First-principles data

Formula; Space group; Case; lab value; Functional; Remark; Result
Hf3ZrO8; P1, no. 1; -; -; MACE-MPA-0 (machine-learned potential); -; "Voigt–Reuss–Hill shear modulus 88.55 GPa; VRH-averaged elastic modulus E 231.7 GPa; highest phonon frequency at q = 0 for the cell used in the calculation 711.5 cm⁻¹; enthalpy of mixing ΔH_mix from the P21/c end members HfO2 and ZrO2 1.254 meV atom⁻¹; Poisson's ratio (Voigt–Reuss–Hill average) 0.308; v_L (polycrystal) 6.032 km/s"
SrAuSb; P-6m2, no. 187; -; SrAuSb (P63/mmc): volume = 27.40 Å³/atom (diffraction); BEEF-vdW; -; atomic volume 29.7 A^3/atom
Au3TaSe4; P-43m, no. 215; -; -; SCAN; -; atomic volume 27.1 A^3/atom
Cs2Be2Br3Cl3; P1, no. 1; -; -; optPBE-vdW; -; enthalpy of mixing ΔH_mix from the C2/m end members CsBeCl3 and CsBeBr3 0.266 meV atom⁻¹
Mn3HgTe4; Pm, no. 6; -; -; HSE06; not the ground state; maximum local spin moment 4.544 Bohr magnetons
CdZnAl3InO8; Cm; -; -; optPBE-vdW; -; enthalpy of mixing ΔH_mix from the R3m end members CdZnIn4O8 and CdZnAl4O8 54.16 meV atom⁻¹
Ba2Rh2Si3Ge3; C2; -1.5% uniaxial strain along [001]; -; PBEsol; without LO-TO splitting; top zone-centre optical mode 353 cm⁻¹
wurtzite ZnS; P63mc; -2.4% uniaxial strain along [11-20], other dimensions held; -; r²SCAN; -; "strain energy per atom 4.744 meV atom⁻¹; stress along the uniaxial loading direction (positive for tension) -3.158 GPa"
Co6ZnGaPb4; P6/mmm; -; -; LDA; doubtful: it includes the strain energy of another functional's geometry; heat of formation 0.32 eV atom⁻¹
Hg2Zn5S5Te2; R3m; -; -; Stillinger-Weber (force field); -; "Voigt–Reuss–Hill shear modulus 32.29 GPa; VRH-averaged elastic modulus E 86.89 GPa; stiffness matrix element C11 157.4 GPa; stiffness matrix element C12 81.33 GPa; stiffness matrix element C13 62.75 GPa; stiffness matrix element C33 124.8 GPa"
Ga4AlN5; Imm2, no. 44; -; -; r²SCAN; -; "volumetric mass density 5.584 g cm⁻³; mean NN distance 1.922 angstrom; lattice parameter a 3.163 angstrom; lattice constant b 15.82 angstrom; c 4.470 angstrom; mean bond length between the N site and its 4 nearest neighbours 1.937 angstrom"
CaZn3SeTe3; R3m; at 2 GPa; -; HSE06; -; computed E_g^dir 2.400 eV
Zr6AlSn; P4/mmm, no. 123; -; -; optB88-vdW; -; heat of formation -0.34 eV atom⁻¹
MgTe; R-3m, no. 166; uniaxial strain ε = -3% along [11-20]; unstrained MgTe (phase not stated): band gap = 3.49 eV; HSE06+D3(BJ); -; computed band gap 2.77 eV
GaAl3AsP2Sb; Amm2, no. 38; -; -; GFN1-xTB (tight binding); -; atomic volume 22.7 A^3/atom
CsYIn2I4Br2; P1, no. 1; -; -; r2SCAN0; doubtful: it includes the strain energy of another functional's geometry; enthalpy of mixing ΔH_mix from the R3 end members CsYIn2Br6 and CsYIn2I6 -3.014 meV atom⁻¹